DFT results

2H-tungsten disulfide, +0.75% biaxial strain in the (0001) plane / rev-vdW-DF2 / cell volume per atom 18.2 A^3/atom; vs expt.: unstrained WS2 (P63/mmc): volume = 17.68 Å³/atom (diffraction)
Hg$_{2}$SiGeP$_{4}$ (I$\bar{4}$) / GGA-PBEsol / electron band mass 0.06 m₀
PtAs2 (C2/c) / LDA / softest optical mode frequency at q = 0 (negative if unstable) 62.43 1/cm
AlC2 (P6/mmm), on the lattice of AlB2 / HSE (remark: doubtful: the k-mesh, or the interpolation on it, may be too coarse) / N(E) within ~0.2 eV of E$_{F}$ 0.363 states/eV per atom
La2LuScO6 (P-6m2) / MACE-MPA-0 (machine-learned potential) (remark: without LO-TO splitting) / ω$_{max}$(Γ) 602 1/cm
copper aluminum disulfide (CuAlS$_{2}$) (P6$_{3}$/mmc), -1.2% uniaxial strain along [11-20] / MACE-MPA-0+D3(BJ) (machine-learned potential) / cell volume per atom 17.9 A^3/atom; vs expt.: unstrained CuAlS2 (I-42d): volume = 18.57 Å³/atom (diffraction)
titanium nitride (TiN) (P6$_{3}$/mmc), started as P63/mmc / HSEsol / N(E) within ~0.2 eV of E$_{F}$ 0.389 states/eV per atom / average band velocity magnitude at E$_{F}$ 6.055 10⁵ m/s
HgAlTeBr (P3m1) / MACE-MPA-0 (machine-learned potential) (remark: doubtful: it relaxed to a cell whose proportions differ from the given one's by over 8%; without LO-TO splitting) / ω$_{max}$(Γ) 425 1/cm